Calculated properties

Li₂PbO₃ (lithium lead oxide) (No. 15), (10-1) surface plane by band alignment in G0W0 (on r2SCAN's bands) → E_vac − E_VBM at the G0W0 level 6.83 eV, E_vac − E_CBM (G0W0, most stable face) 4.23 eV
corundum-type Mg₄Nb₂O₉ by r2SCAN → density 4.39 g cm⁻³, E_compound − E_competing phases -16 meV atom⁻¹, E_coh 6.02 eV/atom
CsLiWO₄ (cesium lithium tungsten oxide) (No. 216) by rev-vdW-DF2 → formation energy from the elements -2.36 eV/atom
zinc-doped GaAs with a dopant concentration of 10^17 cm⁻³, grown at 550 °C and anion share 0.3 by r2SCAN → base-10 logarithm of the hole concentration per cm³ 16.98, acceptor ionization energy 0.0222 eV, supersaturation (μ − μ_sat) -0.956 eV
matlockite-type PbBrF by DD-r2SCANH with spin-orbit coupling → calculated energy gap 3.84 eV
ZrP2S6 (P42/m), (100) surface by band alignment in G0W0 (on r2SCAN's bands) → G₀W₀ ionization energy (IE) of the lowest-energy facet 7.10 eV, G0W0 electron affinity 4.24 eV
Sc₂MgPo₂Te₂ (No. 166), (0001) surface plane by r2SCAN+rVV10 → ionisation energy 5.68 eV
CaLa3 (Pm-3m) by PBE → magnetization M 0.00 μB/atom
YPdSi3 (I4mm) by r2SCAN → volume 17.2 Å³/atom
defect chalcopyrite HgGa₂S₄ by evGW0 from r2SCAN → minimum direct band gap (evGW0) 3.19 eV; vs expt.: smallest direct gap 2.84 eV (thiogallate, 300 K, optical)
alpha-AuSe by r2SCAN+rVV10 → volume 23.5 Å³/atom; vs expt.: volume 23.11 Å³/atom (diffraction)
GeO (Pnma) by HSE06 → calculated energy gap 2.01 eV